Computed values

According to MACE-MPA-0 (machine-learned potential), NbSeS (space group P-3m1) (P-3m1 order with 38% unlike pairs) (remark: doubtful: it includes the strain energy of another functional's geometry) has an enthalpy of formation of -0.90 eV/atom.
At the PBE+U level, GaGd₂Tc (space group P6₃cm, No. 185) shows an enthalpy of formation of -0.18 eV/atom.
At the DFT (LDA) level, Pb4CdSe5 (space group Immm) (remark: doubtful: it includes the strain energy of another functional's geometry) shows an enthalpy of formation of -0.54 eV/atom.
According to DFT-r2SCAN, GaY (space group Cmcm, No. 63) has an enthalpy of formation of -0.78 eV/atom. Measurements on it find a formation enthalpy of -140 kJ/mol, or -0.74 eV/atom (powder, high-temperature direct synthesis calorimetry).